Simulation summary

Q: What does r2SCAN+D4 give for ZnIn3AsSe4 (P1)?
A: The mean atomic volume is 27.5 A^3/atom.

Task: estimate the DFT (r2SCAN) result for Fe2IrZn (P4/mmm).
Answer: mean atomic volume 13.0 A^3/atom

Task: estimate the DFT (LDA) result for RbCO3 (R-3c) (remark: doubtful: it relaxed to a cell whose proportions differ from the given one's by over 8%).
Answer: mean atomic volume 17.7 A^3/atom
Experimentally, RbCO3 (P21/c) has a volume of 15.37 Å³/atom (diffraction).

Task: estimate the BEEF-vdW result for HgAlSI (P3m1).
Answer: mean atomic volume 34.6 A^3/atom

Q: What does DFT (r2SCAN) give for AlGa3AsSb3 (Pmm2)?
A: The mean atomic volume is 27.3 A^3/atom.

Q: What does hybrid DFT (HSE06) give for KNaCu2Br4 (I222)?
A: The mean atomic volume is 31.2 A^3/atom.

Q: What does SCAN give for TaGe2 (I4/mmm)?
A: The mean atomic volume is 15.8 A^3/atom.
In the lab, TaGe2 (P6222) shows a volume of 15.79 Å³/atom (diffraction).

Q: What does DFT (LDA) give for γ-MoNi3?
A: The mean atomic volume is 11.1 A^3/atom.
Experimentally, it has a volume of 11.90 Å³/atom (diffraction).

Task: estimate the DFT (r2SCAN) result for CsK3AuCl3 (Pm-3m) (-1.5% isotropic strain within the (111) plane).
Answer: mean atomic volume 35.9 A^3/atom

Q: What does DFT (PBEsol) give for W2Ti (Cmcm)?
A: The mean atomic volume is 15.6 A^3/atom.

Q: What does DFT (r2SCAN) give for RuMoCN (Amm2)?
A: The mean atomic volume is 10.1 A^3/atom.

Q: What does hybrid DFT (HSE06) give for trigonal BaSi2 (at a pressure of 1 GPa)?
A: The mean atomic volume is 24.8 A^3/atom.
In the lab, BaSi2 (P-3m1) at ambient pressure shows a volume of 25.20 Å³/atom (diffraction).